Computed values

| compound | space group | case | functional | calculated smallest valence-to-conduction band gap at the same k-point [eV] | experiment |
|---|---|---|---|---|---|
| TlH2N | P21/m, no. 11 | - | r²SCAN+rVV10 | 1.329 | - |
| Sr3SiO | Imma, no. 74 | under biaxial strain of +1% in the (100) plane, other dimensions fixed | r2SCAN meta-GGA | 0.437 | Sr3SiO (Pnma): optical gap = 0.84 eV (from a Tauc plot for a direct gap, at room temperature, by diffuse reflectance, on a pressed powder) |